Computed values

GaSn2 (space group P2, No. 3) by DFT-r2SCAN (remark: doubtful: it includes the strain energy of another functional's geometry) -> formation enthalpy 0.15 eV per atom
Pb7S6Se (space group C2/m, No. 12), ε_[001] = -1%, uniaxial by mBJ -> calculated energy band gap 1.06 eV
HfZrMo2Si2 (space group Pmc21), -0.8% biaxial strain in the (001) plane by DFT-PBEsol -> volume 16.2 Å3/atom
cubic perovskite CsCdBr3 (space group Pm-3m, No. 221) by MACE-MPA-0 (machine-learned potential) -> volume 36.0 Å3/atom; vs experiment: volume 30.28 Å³/atom (diffraction)
Ga2AlN3 (space group P3m1, No. 156), 33% unlike-species pairs, P3m1 ordering by r²SCANh -> calculated lowest direct band-gap energy E_dir 3.658 eV; vs experiment: Ga2AlN3 (alloy, P63mc): band gap 4.09 eV (film, photoluminescence peak)
Gd2NiPtO6 (space group P21/c, No. 14) by PBE+U -> formation enthalpy -2.52 eV per atom
ordered InP0.75As0.25 (space group Cm, No. 8) by DFT-PBE -> calculated lowest direct band-gap energy E_dir 0.346 eV
yellow TlI by rev-vdW-DF2 -> bulk elastic modulus 16 GPa; vs experiment: bulk modulus 17.1 GPa
rutile MoO2 (space group P42/mnm) by MACE-MPA-0 (machine-learned potential) -> elastic constant C44 66.82 GPa, VRH Poisson's ratio 0.359
MoReS4 (space group P-6m2, No. 187), under 2 GPa pressure by rev-vdW-DF2 -> density of electronic states g(E) within roughly 0.2 eV on either side of the Fermi level 0.564 states/eV per atom, maximum spin magnetic moment on a single atom 0.000 Bohr magnetons
CuAu-ordered Ga0.5Al0.5N by DFT-PBEsol -> lowest zone-center optical phonon frequency (negative if imaginary) 251.6 cm^-1
PbSnO2 (space group R3m, No. 160), (0001) in-plane biaxial strain of -3% by DFT (LDA) -> volume 16.9 Å3/atom
B1 YS by DFT-PBE -> density 4.757 g cm⁻³, mean nearest-neighbor separation 2.764 angstrom, lattice constant a 5.528 angstrom, ⟨d⟩ from the Y site to its 6 NNs 2.764 angstrom; vs experiment: density 4.95 g/cm³, a = 5.493 Å (NaCl type, 298 K)
RbKMg2F6 (space group P4/mmm, No. 123) by HSE06@PBE -> calculated energy band gap 9.55 eV
cubic LaH3, ε_[110] = +1%, uniaxial by MACE-MPA-0 (machine-learned potential) -> lowest zone-center optical phonon frequency (negative if imaginary) 359.1 cm^-1
α-SnO (space group P4/nmm), +1.6% uniaxial strain along [001] by PBE+D3(BJ) -> volume 17.7 Å3/atom; vs experiment: unstrained SnO (P4/nmm): volume 17.48 Å³/atom (diffraction)
Na2WO4 (space group Cmcm) by DFT (LDA) -> lowest zone-center optical phonon frequency (negative if imaginary) 19.78 cm^-1
Fe2CoPd3Ni2 (space group Pmmm, No. 47) by MACE-MPA-0 (machine-learned potential) -> bulk elastic modulus 176 GPa
NbMoSe4 (space group P-6m2) by DFT-PBEsol -> density of electronic states g(E) within roughly 0.2 eV on either side of the Fermi level 0.468 states/eV per atom
ordered Sn0.5Si0.5O2 (space group Cmmm, No. 65) by GLLB-SC -> calculated lowest direct band-gap energy E_dir 4.069 eV
Ga3NPAs (space group P3m1, No. 156) by DFT-r2SCAN -> formation enthalpy -0.28 eV per atom
ZrPI (space group P3m1, No. 156) by DFT (LDA) -> calculated energy band gap 1.28 eV
NiIr2 (space group Immm, No. 71) by DFT-r2SCAN -> density 18.71 g cm⁻³, mean nearest-neighbor separation 2.609 angstrom, lattice constant a 2.708 angstrom, b-axis length 3.693 angstrom, c 7.865 angstrom, ⟨d⟩ from the Ir site to its 12 NNs 2.648 angstrom
tetragonal PbVO3, alternating spin-up and spin-down (100) planes by SCAN -> magnetic moment per atom 0.00 μ_B/atom